rhombohedral Li2SeCl6 (R-3, #148)
functional: DFT-HSE06
theoretical direct band gap: 3.92 eV
theoretical fundamental gap including spin–orbit effects: 3.72 eV
theoretical lowest direct bandgap including spin-orbit interaction: 3.82 eV

orthorhombic Pb2CO6S2 (Pnma, #62)
functional: DFT-HSE06
theoretical direct band gap: 4.09 eV
theoretical fundamental gap including spin–orbit effects: 3.35 eV
theoretical lowest direct bandgap including spin-orbit interaction: 3.60 eV

Tl2AgPaTe4 (P2/m)
functional: r2SCAN+rVV10
theoretical direct band gap: 0.36 eV
theoretical fundamental gap including spin–orbit effects: 0.12 eV

triclinic BiAgP2S6 (P-1, #2)
functional: GW (G₀W₀@r2SCAN)
theoretical direct band gap: 2.28 eV
quasiparticle renormalization factor Z at the VBM: 0.76
Z(CBM): 0.79
theoretical fundamental gap including spin–orbit effects: 1.74 eV
theoretical lowest direct bandgap including spin-orbit interaction: 1.95 eV
experiment: band gap = 1.7 eV (powder, 295 K, diffuse reflectance)

orthorhombic holmium rhenium oxide Ho3ReO7 (C222_1, #20)
functional: DFT-HSE06
remark: 4f levels left out
theoretical direct band gap: 1.88 eV

triclinic TiKHF6 (P1, #1)
functional: DFT-r2SCAN
theoretical direct band gap: 5.45 eV

orthorhombic Rb2Mo2O7 (rubidium dimolybdate) (Ama2, #40)
functional: DFT-r2SCAN
theoretical direct band gap: 3.79 eV

Li2Dy2ZrS6 (C2/m)
functional: DFT-HSE06
remark: 4f levels left out
theoretical direct band gap: 2.97 eV